DFT results

At the MS2 level, the (001) rock-salt SnSe surface (d_slab = 14.9 Å) shows an ionization energy of 3.98 eV. When SnSe (orthorhombic (GeS-type, Pnma)) is measured, the ionisation energy is 4.92 eV ((100) face, XPS secondary cut-off).
According to PBE0@PBE, the (110) Ge₂Si₃ surface in C2/m, #12 (H-capped slab of thickness 7.7 Å) has a calculated band gap of 2.80 eV.
At the SevenNet-l3i5 (machine-learned potential) level, the (010) Li₂Ga₂Se₃S surface in Cm, #8 (d_slab = 5.9 Å) shows a surface energy of 0.25 J/m2.
According to PET-MAD-S 1.6 (machine-learned potential), TaW in Cmmm, #65 has a volume of 16.9 Å³/atom.
At the PBEsol level, AlGa₂N₃ in Imm2, #44 shows a formation energy of -0.87 eV/atom.
According to PBE, Hg₃Li in P6₃/mmc, #194 has a lattice constant a of 6.589 Å and a lattice constant c of 4.794 Å. Experimentally, Hg3Li (P63/mmc) has a = 6.24, c = 4.79 Å (Ni3Sn type).
According to r2SCAN+rVV10, a sheet of 3R-MoS₂ in R3m, #160 (2L) (remark: doubtful) has an electron affinity of 4.24 eV. In the lab, MoS2 (P63/mmc) shows an electron affinity of 4 eV.
According to rev-vdW-DF2, the (001) HfTa₂C₃ surface in I4/mmm, #139 (d_slab = 20.2 Å) (remark: doubtful: it includes the strain energy of another functional's geometry) has a surface energy of 1.98 J/m2.
According to HSE06@PBE, the neutral sulfur self-interstitial in Mg₂SSe in P4̄m2, #115 (cell size N_atoms = 32) has a calculated widest gap near the Fermi level of 3.356 eV and a calculated gap between filled and empty levels of 3.356 eV.
According to PBE+D3(BJ), tin substituting for bismuth in CuBiSCl₂ in Cmcm, #63 (16.7% Sn doping) has a lattice constant a of 4.000 Å, a lattice constant b of 12.39 Å, a lattice constant c of 8.530 Å, a mean distance from the doped site to its 8 nearest neighbours of 2.980 Å and a change in volume per atom of -0.518 %.
At the PBE level, Mg₂Ir₄GaSb in R3̄m, #166 (remark: doubtful) shows a density of states within about 0.4 eV of the Fermi level of 0.391 states/eV per atom.
At the PBE level, MnCoS₂ in P3̄m1, #164 shows a net magnetic moment of 0.57 μB/atom.